First-principles data

We ran r2SCAN+D3(BJ) on WHfS4 (space group P-6m2) (remark: doubtful) and found that its DOS near EF (about ±0.4 eV) is 0.131 states/eV per atom.
Measurements on the (110) surface of Au (Fm-3m) find a work function of 5.2 eV (fcc, single crystal, (110) face). When the (110) surface of face-centered cubic gold (17.3 Å thick) is calculated with DFT-PBE, the E_vac − EF is 5.04 eV.
When WN (P-6m2) is measured, the volume is 10.23 Å³/atom (diffraction). When hexagonal tungsten mononitride (space group P-6m2) is calculated with DFT-PBEsol, the volume per atom is 10.1 Å³ per atom.
We ran DFT-PBEsol on the (100) surface of molybdenum diphosphide (space group C2/m) (14.7 Å thick) and found that its avg. NN distance rNN is 2.394 Å, its z_max − z_min of the slab's atomic positions is 12.97 Å and its shortest interatomic distance d_min is 2.210 Å.
We ran DFT-PBE on a P_O center (site 1 of 2) in HfZrGe2O8 (space group I-4) (substituted fraction x = 1/16) (remark: doubtful: it includes the strain energy of another functional's geometry) and found that its ΔE_sub is 6.43 eV.
We ran PW91 on the (10-10) surface of Ti2CN (space group R-3m) (5.2 Å thick) and found that its DOS near EF (about ±0.2 eV) is 0.631 states/eV per atom.
In experiments on bulk GeO2 (rutile, P42/mnm), the band gap is 4.68 eV. We ran HSE06@PBE on the (100) surface of rutile germanium oxide (space group P42/mnm) (11.1 Å thick) and found that its calculated direct band gap is 3.838 eV.
When HfSnGeSiO8 (space group C2) is calculated with DFT-PBE (remark: doubtful: it includes the strain energy of another functional's geometry), the E_f is -2.09 eV/atom.
When the (001) surface of titania(B) (12.7 Å thick) is calculated with DFT-PBE, the avg. NN distance rNN is 1.867 Å, the z_max − z_min of the slab's atomic positions is 11.02 Å and the shortest interatomic distance d_min is 1.791 Å.
We ran PBE0@PBE on the (10-10) surface of Rb2LiRhCl6 (space group P-3m1) (6.0 Å thick) and found that its calculated energy band gap is 4.16 eV.
We ran DFT-PBEsol on LaYScAlO6 (space group I-4) and found that its alloy formation enthalpy from the I-42m parent compounds LaYAl2O6 and LaYSc2O6 is -2.204 meV atom⁻¹.
When the (11-20) surface of InAlAsBi (space group R3m) (20.1 Å thick) is calculated with r2SCAN+D3(BJ), the VBM depth below vacuum is 4.68 eV.